Calculated properties

Task: estimate the DFT-PBEsol result for Ge6S2SeTe3 in C2/m.
Answer: lowest optical phonon at the zone centre (negative if imaginary) -98.49 cm⁻¹

Task: estimate the r2SCAN+rVV10 result for Ba2LaNbO6 in I4/m (ε_[100] = -1.6%, uniaxial).
Answer: volume 15.9 Å³/atom
When unstrained Ba2LaNbO6 (C2/m) is measured, the volume is 16.10 Å³/atom (diffraction).

Q: What does DFT-HSE06 give for Ga2S3 in Cm?
A: The mean distance from S to its 2 nearest neighbours is 2.281 Å.

Task: estimate the DFT-PBEsol result for Nb4CN3 in Pm.
Answer: phonon-limited resistivity at 300 K 65.4 μΩ cm